DFT results

- CdO (cadmium oxide) (space group F-43m, no. 216): WC (remark: without LO-TO splitting) highest optical phonon frequency at Γ 336 cm^-1 [experimental value: CdO (rocksalt, Fm-3m): highest zone-centre phonon 262 cm⁻¹ (infrared measurements)]
- LuCrO3 (space group Pnma): PET-OMat-S+D3(BJ) (machine-learned potential) (remark: not the ground state; without LO-TO splitting) highest optical phonon frequency at Γ 672 cm^-1
- Cd2ZnS2Se (space group I-4m2, no. 119): PBEsol (remark: without LO-TO splitting) highest optical phonon frequency at Γ 294 cm^-1
- In2PI (space group P-6m2): LDA (remark: without LO-TO splitting) highest optical phonon frequency at Γ 345 cm^-1
- ε-iron monosilicide: PBE (remark: without LO-TO splitting) highest optical phonon frequency at Γ 466 cm^-1 [experimental value: highest zone-centre phonon 454 cm⁻¹ (cubic B20, single crystal, 4 K, far-infrared reflectivity)]
- cubic cesium hexafluoroaluminate, [110] axis strained uniaxially by +0.5%: PBEsol (remark: without LO-TO splitting) highest optical phonon frequency at Γ 548 cm^-1
- cubic SrZrO3 (space group Pm-3m): PBE (remark: without LO-TO splitting) highest optical phonon frequency at Γ 539 cm^-1
- PdPtCo2O4 (space group P2/m, no. 10): PET-MAD-S 1.6 (machine-learned potential) (remark: without LO-TO splitting) highest optical phonon frequency at Γ 720 cm^-1